Computed values

With rVV10, we obtain for C$_{14}$H$_{10}$P$_4$ [P-1] an electron effective mass m* of 1.02 mₑ. Calculations on SbSO [I4/mmm] with MGGAC yield a computed bandgap of 0.0 eV. Calculations on the niobium boride Nb$_3$B$_2$ [P4/mbm] (+2% [110] uniaxial strain) with PBEsol yield a cell volume per atom of 13 Å³/atom. With PBEsol, we obtain for Sc2TiN3 [P-3m1] a formation energy per atom of -2.1 eV atom⁻¹. With RS-DDH, we obtain for wurtzite-derived Mg$_2$PN$_3$ (-0.75% [001] uniaxial strain) a strong-absorption onset (α = 10 μm⁻¹) of 7.017 eV, an optical reflectivity at a wavelength of 589 nm of 9.853 %, a n at 589 nm of 1.915, a 589 nm extinction coefficient of 0.000, a n at 193 nm of 2.318 and a 193 nm extinction coefficient of 0.002. With HSE06, we obtain for PdRu7Ge4 [P-3m1] (remark: doubtful: it includes the strain energy of another functional's geometry) a formation energy per atom of -0.2 eV atom⁻¹. Calculations on Lu$_2$ZnNi$_2$ intermetallic [Immm] with MACE-MPA-0 (machine-learned potential) yield a bulk modulus B of 92 GPa. With LDA, we obtain for Au$_3$AgSn$_4$ intermetallic [R3] a density of states within about 0.2 eV of the Fermi energy of 0.432 states/eV per atom. With PBEsol, we obtain for Sc2AuS [Cmcm] (on the lattice of Sc2CuS) a density of states within about 0.2 eV of the Fermi energy of 0.458 states/eV per atom. With r2SCAN, we obtain for C$_6$H$_4$BrNO [P2$_1$] (P = 3 GPa) a computed bandgap of 1.0 eV. Calculations on Al$_3$Ga$_4$P$_2$As$_5$ [Imm2] with HSE06 yield a computed E$_g$^dir of 2.082 eV. Calculations on Cu$_5$In$_4$ intermetallic [I4/mmm] with PBEsol yield a formation energy per atom of 0.1 eV atom⁻¹. Calculations on C$_2$Cl$_{16}$Si$_6$ [P-1] (P = 3 GPa) with revPBE0 yield a computed E$_g$^dir of 6.674 eV. Calculations on Hf$_2$Ga$_3$ intermetallic [Cmcm] with PET-OMat-S (machine-learned potential) yield a cell volume per atom of 18 Å³/atom. In experiments on Hf2Ga3 (Fdd2), the volume is 17.53 Å³/atom (diffraction). Calculations on LiSeAsO [Cm] with LDA yield an electron effective mass m* of 0.16 mₑ. With PBEsol, we obtain for the silver copper oxide Ag$_2$Cu$_2$O$_3$ [I4$_1$/amd] (P = 3 GPa) a spin polarization around the Fermi energy of 6.48 %. Calculations on trigonal VWS3Se [P3m1, No. 156] (external pressure of 4 GPa) with r2SCAN+D3(BJ)-ATM yield a magnetic moment per atom of 0.1 μB/atom. Calculations on MgLa2TaO6 [R-3] (-3% biaxial strain in the (11-20) plane) with PBEsol yield a cell volume per atom of 12 Å³/atom. With PET-MAD-S 1.6 (machine-learned potential), we obtain for TaCoAg intermetallic [Cmcm] (-0.8% [010] uniaxial strain) a cell volume per atom of 15 Å³/atom. With TM, we obtain for FeSi2 [I4/mmm] a magnetic moment per atom of 0.2 μB/atom. With r2SCAN, we obtain for ordered Ti$_5$Ta$_{0.5}$Nb$_{0.5}$ [C2/m] a unit cell dimension a of 8.167 angstrom, a b-axis lattice constant of 8.189 angstrom, a c lattice constant of 6.586 angstrom, a crystallographic density D$_x$ of 5.966 g/cm³, a mean distance to the closest neighbouring atom of 2.878 angstrom and a β angle of the conventional unit cell of 108.0 deg. Calculations on the nickel cobalt germanide NiCo$_5$Ge$_3$ [P6$_3$/mcm] (P = 4 GPa) with LDA yield a magnetic moment per atom of 0.1 μB/atom. With r2SCAN, we obtain for Sc$_3$LaAs$_4$Te$_4$ [Pm] a formation energy per atom of -1.2 eV atom⁻¹. Calculations on hexagonal Gd$_2$O$_3$ [P-3m1] ((11-20)-plane biaxial strain: +0.8%) with PBEsol yield an ε$_{zz}$ (z normal to the (11-20) plane) of -0.796 %.